[HSE06] Si2ON2 (disilicon dinitride oxide) (Cc, No. 9): calculated least direct gap = 6.81 eV
[HSE06+D3] TaNbO4Br2 (Pm, No. 6): energy of formation = -2.26 eV per atom
[r2SCAN+rVV10] Ge2(SH)2S3 (P-1, No. 2): net moment = 0.00 μB per atom
[r2SCAN+rVV10] Hg(IO3)2 (P-3): highest vibration at Γ, without the longitudinal shift = 739 cm⁻¹, strongest Raman line between 700 and 1400 cm⁻¹ = 718 cm⁻¹, scattering efficiency of the strongest Raman line between 700 and 1400 cm⁻¹ = 2607.8 10⁻⁹ per cm and steradian, scattering efficiency of all the Raman lines between 700 and 1400 cm⁻¹, longitudinal ones aside = 2607.8 10⁻⁹ per cm and steradian, share of the strongest Raman line between 700 and 1400 cm⁻¹ in the spectrum's area = 36 %
[r2SCAN+rVV10] KMgHF2 (P4/mmm): volume = 12.5 Å³ per atom
[r2SCAN] Ba-Pd-Sn compound BaPdSn3 (I4mm, No. 107): phonon-limited resistivity at 300 K along the best direction in r2SCAN = 17.30 μΩ cm, ratio of the highest to the lowest resistivity by direction in r2SCAN = 1.62, phonon-limited resistivity at 77 K by Ziman's formula in r2SCAN = 4.05 μΩ cm, rise of the phonon-limited resistivity with temperature at 300 K in r2SCAN = 0.35 % per K, Drude lifetime of the electrons at 300 K in r2SCAN = 11.7 fs, plasma energy in r2SCAN = 4.60 eV
[HSE06] CaFe2O4-type strontium yttrate: calculated least direct gap = 5.34 eV, density = 5.36 g/cm³ [measured: band gap = 6.1 eV (vacuum-ultraviolet reflectance), density = 5.28 g/cm³ (ceramic, 298 K, bulk density of sintered sample, 98.8% dense)]
[at 0 K, r2SCAN+rVV10] LaN (lanthanum mononitride) (R3m, No. 160): largest clamped Pockels coefficient r = 42.13 pm/V, clamped n³r in the best direction = 1135.6 pm/V, largest clamped n³r over the permittivity along the field = 17.25 pm/V
[PBEsol] Th3PtCd5 (P-62m): net moment = 0.00 μB per atom
[r2SCAN+D4] ScBr3 (scandium(III) bromide) (R-3, No. 148): energy of formation = -1.97 eV per atom [measured: formation enthalpy = -751 kJ/mol (298 K)]
[r2SCAN] barium strontium calcium oxide (BaSr4CaO6) (C2/m, No. 12): mean electron mass = 0.54 electron masses
[r2SCAN] La-Th-Ni compound LaTh4Ni4 (Immm, No. 71): highest vibration at Γ, without the longitudinal shift = 168 cm⁻¹, lowest optical vibration = 22 cm⁻¹, frequency of La in step with its own copies = 56 cm⁻¹
[r2SCAN+rVV10] vacancy-ordered double perovskite Cs2HfBr6 (Fm-3m): net moment = 0.00 μB per atom
[r2SCAN, at 0 K, by one route] sodium titanium molybdenum oxide (Na2TiMoO6) (R3, No. 146): spontaneous polarisation = 66.9 μC/cm²
[rev-vdW-DF2] thallium platinum bromide (Tl2PtBr4) (I4/m, No. 87): volume = 35.2 Å³ per atom
[HSE06] Ge19Sb4I4 (P-43n): calculated band gap = 1.70 eV [measured: Ge19Sb4I4 (phase not stated): band gap = 1.16 eV (298 K)]